| Crystal | Symmetry | System | Functional | Result | lab value |
|---|---|---|---|---|---|
| YSc2Ge4 | Immm | - | PET-OMat-S (machine-learned potential) | wavenumber of the lowest-lying optical phonon at the Brillouin zone centre (negative if imaginary) 67.94 cm⁻¹ | - |
| TaNi<sub>2</sub>LaO<sub>6</sub> | R3 | - | r²SCAN | bulk modulus B 147 GPa | - |
| SnCuZr<sub>6</sub> | Pm-3 | uniaxially strained by +1% along [111] | SevenNet-l3i5 (machine-learned potential) | strain energy 0.292 meV atom⁻¹; uniaxial normal stress (compression negative) 0.436 GPa | - |
| Na<sub>2</sub>CsP | R-3m | - | GGA-PBEsol | computed minimum direct band gap 0.248 eV | - |
| Zr<sub>3</sub>Ca<sub>4</sub>O<sub>10</sub> | I4/mmm | at a pressure of 2 GPa | r²SCAN | atomic volume 13.9 Å^3/atom | - |
| Zr2Si | Pnma | -1.2% biaxial strain in the (001) plane | r²SCAN | computed electronic band gap 0.00 eV | unstrained Zr2Si (tetragonal, I4/mcm): band gap 0 eV (metallic, no gap) |
| Al<sub>2</sub>Pd<sub>5</sub>Y | I4/mmm | - | optB86b-vdW | D(E) averaged from about 0.2 eV below to about 0.2 eV above E<sub>F</sub> 0.258 states/eV per atom | - |
| Ag<sub>2</sub>CaSrO<sub>4</sub> | P-1 | - | HSE | computed electronic band gap 1.54 eV | - |
| C5FeO5 | C2/c | at 2 GPa | HSE06+D3 | computed minimum direct band gap 4.823 eV | - |
| FeIr4 | C2/m | - | GGA-PBEsol | lattice parameter a 8.441 angstrom; unit cell dimension b 3.789 angstrom; c-axis lattice parameter 5.966 angstrom; density 20.27 g/cm3; mean nearest-neighbour distance 2.653 angstrom; conventional unit cell angle β 134.9 ° | - |
| Ru<sub>6</sub>TiScB | P4/nmm | - | DFT-LDA | D(E) averaged from about 0.4 eV below to about 0.4 eV above E<sub>F</sub> 1.200 states/eV per atom | - |
| Ca<sub>5</sub>Se<sub>4</sub>Te | I4/m | - | AM05 | computed electronic band gap 1.87 eV | - |
| TaN (tantalum mononitride) | P6<sub>3</sub>/mmc | - | rSCAN | atomic volume 10.7 Å^3/atom | TaN (P6/mmm): volume 11.28 Å³/atom (diffraction) |
| AlMg<sub>3</sub>Pd<sub>4</sub> | P4/mmm | P4/mmm site ordering, fraction of unlike pairs = 50% | r²SCAN | atomic volume 15.2 Å^3/atom | - |
| AlInCaSe<sub>4</sub> | I-4 | ε<sub>biax</sub> = -1% in the (100) plane | B3PW91 | computed electronic band gap 3.64 eV | - |
| Ni2Au2In3Sn | Pmm2 | - | PET-OMat-S (machine-learned potential) | formation enthalpy -0.15 eV per atom | - |